formula	space group	system	observed	functional	remark	result
Y₂Te₃	Fddd	(001) surface, 12.9 Å thick layer	-	HISS	-	computed band gap 2.0 eV
NaLuSe2	R-3m	(11-20) surface, 4.0 Å film	-	PBEsol	-	surface energy 0.6 J/m²
LaPtPdIn	P6₃mc	-	-	PET-OMAD-S (machine-learned potential)	-	volume 22 Å³ per atom
LiAlH4	I41/a	(001) surface, 13.0 Å film	-	HSEsol	-	computed smallest direct gap 5.158 eV
Zr2TiMo3N6	P312	neutral Mo vacancy (site 1 of 3), 36-atom cell	-	PBEsol	-	density of states within about 0.4 eV of the Fermi level 0.320 states/eV per atom
ThRuSi₃	I4mm	neutral H at an interstitial site (Hᵢ), 25 atoms per supercell, pure elements as reference	-	PBEsol	-	defect formation energy 0.4 eV
Ti4Co3Pt	C2/m	-	-	PBEsol	doubtful: the cells may differ in a second way, such as a distortion that only some of them made, so their differences needn't come from the stated change	net moment 0.1 μB per atom
Ti2Ni2CuAl5	P4/mbm	(100) surface, 8.7 Å film	-	r2SCAN	-	surface energy 2.1 J/m²
CuSiO3	Pmma	As substituting for O (2-fold site), 1 in 24	undoped CuSiO3 (dehydrated dioptase, R-3): band gap = 3.52 eV (powder, 300 K, UV-VIS reflectance)	r²SCAN0	not the ground state; doubtful: the run may have ended in a false, metastable or unconverged electronic or spin state	computed widest gap near the Fermi level 3.159 eV; computed gap between filled and empty levels 3.159 eV; net spin moment of the cell 3 μB; largest spin moment on one atom 0.835 μB
Ta₅Nb₂MoC₈	C2/m	neutral B at an interstitial site (Bᵢ), 32-site supercell	-	r²SCAN+SOC	-	density of states within about 0.4 eV of the Fermi level 0.284 states/eV per atom
LiAgMoO₄	I4̄	(100) surface, 12.6 Å thick layer	-	r²SCAN+rVV10	-	surface energy 0.4 J/m²
Y₂Rh₃Si	R3̄m	neutral missing Y atom (v_Y), 24 atoms per supercell, pure elements as reference	-	PET-OMAD-S (machine-learned potential)	-	defect formation energy 2.4 eV
BaSrCa₂Sb₂O	I4mm	(100) surface, 9.6 Å thick layer	-	HSE06	-	computed smallest direct gap 0.670 eV
Sn₄S₅	I4/m	neutral missing S atom (v_S) (5-fold site), 36-site supercell	-	r2SCAN	-	density of states within about 0.4 eV of the Fermi level 0.107 states/eV per atom
K₃YCl₆	R3̄	neutral Cl interstitial (Clᵢ), 30 atoms per supercell, pure elements as reference	-	r²SCAN+rVV10	doubtful: it includes the strain energy of another functional's geometry	defect formation energy 0.4 eV
AlN	F4̄3m	Cr on the Al site (Cr_Al), 1 out of 27	-	r2SCAN	-	substitution energy 3.5 eV